DFT results

With r²SCAN0, we obtain for LuZnPO [R-3m] (uniaxial strain ε = -2.4% along [1-100]) a calculated band gap of 2.41 eV. Calculations on Si6CSn2Ge3 [C2] (-1.6% (001) biaxial strain) with DFT-r2SCAN yield a volume of 20.2 Å³ per atom. Calculations on Al2NP [P3m1] (+1.6% (11-20) biaxial strain) with DFT-PBEsol (remark: without LO-TO splitting) yield a top optical phonon of 621 cm⁻¹. Calculations on ordered PbGe3.5Si1.5 [P3m1] with DFT-HSE06 yield a density of states within about 0.4 eV of the Fermi level of 0.097 states/eV per atom. Calculations on RbSrCO3F [P-6m2] (+1% (10-10) biaxial strain) with DFT-r2SCAN (remark: without LO-TO splitting) yield a top optical phonon of 1447 cm⁻¹. Calculations on TiWVC3 (titanium tungsten vanadium carbide) [P3m1] (+1% (10-10) biaxial strain) with DFT-r2SCAN yield a volume of 9.9 Å³ per atom. Calculations on Cs2Cd2SSe2 [C2/m] with DFT-PBEsol yield a lowest optical phonon at the zone centre (negative if imaginary) of 26.21 cm⁻¹. With r²SCAN-L, we obtain for AgTeO [P1] (-2% (001) biaxial strain) a calculated smallest direct gap of 1.453 eV. With DFT-r2SCAN, we obtain for HP3-SiS2 (-1.6% (100) biaxial strain) a lattice constant c of 8.555 Å, a density of 2.349 g/cm³, a mean distance to the nearest neighbour of 2.130 Å, a shortest distance from Si to its first shell of neighbours of 2.129 Å, a longest distance from Si to its first shell of neighbours of 2.134 Å and a strain normal to the (100) plane of 0.752 %. Measurements on unstrained SiS2 (I-42d) find a = 5.42, c = 8.718 Å (X-ray diffraction). Measurements on unstrained SiS2 (Ibam) find a density of 2020 kg/m³ (298 K). With DFT (LDA), we obtain for SrPd2Al3 [P6/mmm] an energy of formation of -0.72 eV per atom. With rev-vdW-DF2, we obtain for Ga2Te3 (gallium telluride) [P21/m] (remark: doubtful: it includes the strain energy of another functional's geometry) an energy of formation of -0.20 eV per atom. As measured, Ga2Te3 (α, F-43m) has a formation enthalpy of -239 kJ/mol. With DFT-PBEsol, we obtain for ordered Sc0.5Ga0.5N [Pmmn] (remark: without LO-TO splitting) a top optical phonon of 632 cm⁻¹.